Computed values

According to DFT (PBEsol), ScB5N6 (P3m1) (on the lattice of AlB5N6) has a calculated minimum direct energy gap of 2.100 eV. According to DFT (PBE), Hf2GeSiO8 (I-4) has a calculated minimum direct energy gap of 4.826 eV. According to GW (G0W0@PBE), 2H-YCuO2 (P63/mmc) has a calculated minimum direct energy gap of 3.768 eV. At the DFT (PBE) level, La2AlGaO6 (R-3) shows a calculated minimum direct energy gap of 4.423 eV. At the DFT (r2SCAN) level, rutile TiO2 (P42/mnm) shows a calculated minimum direct energy gap of 2.183 eV. Experimentally, it has a smallest direct gap of 3.2 eV (rutile). At the GW (G0W0@PBE) level, Al3BN4 (P-43m) shows a calculated minimum direct energy gap of 4.636 eV. At the PBE0@PBE level, chalcopyrite AgGaSe2 (I-42d) shows a calculated minimum direct energy gap of 1.965 eV. Experiment gives it a band gap of 1.8 eV (powder, optical band gap). At the hybrid DFT (HSE06) level, cubic Ag2O (Pn-3m) (-1.5% biaxial strain in the (001) plane) shows a calculated minimum direct energy gap of 1.195 eV. Experiment gives unstrained Ag2O (Pn-3m) a band gap of 1.4 eV.